DFT results

- orthorhombic Zr$_2$PbBaO$_6$ (Pmm2, No. 25): SevenNet-l3i5 (machine-learned potential) (remark: without LO-TO splitting) ω$_{max}$(Γ) 671 cm-1
- rhombohedral Cr$_2$YLaO$_6$ (R3, No. 146), under 5 GPa: r2SCAN (remark: doubtful) CBM effective mass 0.96 m_e
- orthorhombic MgGeO$_2$ (Cmc2$_1$, No. 36): vdW-DF-cx CBM effective mass 0.42 m_e
- orthorhombic CuSeO$_4$ (Cmcm, No. 63), uniaxial strain ∥ [100]: +1.5%: SevenNet-0 (machine-learned potential) cell volume per atom 13 A^3/atom
- Ta2AuAg (Pmmm): MACE-MPA-0 (machine-learned potential) (remark: without LO-TO splitting) ω$_{max}$(Γ) 163 cm-1
- rhombohedral ZnCu (R$\bar{3}$m, No. 166): PBE DOS near E$_F$ (about ±0.2 eV) 0.272 states/eV per atom
- monoclinic MoSnO$_5$ (P2$_1$/m, No. 11), +0.8% biaxial strain parallel to (001): rev-vdW-DF2 (remark: doubtful: the k-points may have missed a band edge, or a crossing of bands) CBM effective mass 3.18 m_e
- orthorhombic Sn$_2$Cd$_4$S$_4$TeSe (Amm2, No. 38): PET-OMAD-S (machine-learned potential) formation energy -0.4 eV per atom
- trigonal AlGaInP$_3$ (P3m1, No. 156): RPBE+SOC CBM effective mass 0.12 m_e
- trigonal HgZn$_5$Te$_6$ (P3m1, No. 156): PBE0@PBE calculated bandgap energy 1.8 eV
- monoclinic MoWS$_2$Se$_2$ (Cm, No. 8), sheared by +2.4% between the [010] and [001] axes: PET-MAD-S 1.6+D3(BJ) (machine-learned potential) elastic strain energy 2.836 meV per atom, tangential stress 1.954 GPa
- Ge2As2Te5 (P-3m1), +2.4% biaxial strain in the (0001) plane: rVV10 lattice parameter a 4.326 Å, lattice constant c 16.50 Å, calculated density 5.794 g/cm^3, mean nearest-neighbor separation 2.990 Å, shortest Te nearest-neighbour distance 2.921 Å, first-shell Te bond distance (max.) 3.118 Å; vs experimental value: unstrained Ge2As2Te5 (trigonal, P-3m1): a = 4.084, c = 17.01 Å, density = 6.3 g/cm³ (X-ray density)
- Hf2W2NbN5 (Cm): PET-OMat-S (machine-learned potential) formation energy -0.9 eV per atom
- RuGe (Pm-3m), on the lattice of RuSi: PBE+SOC calculated bandgap energy 0.0 eV; vs experimental value: unstrained RuGe (B20 cubic, P213): band gap = 0.15 eV (ceramic, electrical resistivity)
- rutile WO2 (P42/mnm): PBEsol DOS near E$_F$ (about ±0.2 eV) 0.241 states/eV per atom
- tetragonal Ru$_2$LaKO$_6$ (P4/mmm, No. 123): PBE DOS near E$_F$ (about ±0.2 eV) 0.698 states/eV per atom, spin polarization P close to the Fermi level 13.73 %, maximum spin magnetic moment on a single atom 0.274 Bohr magnetons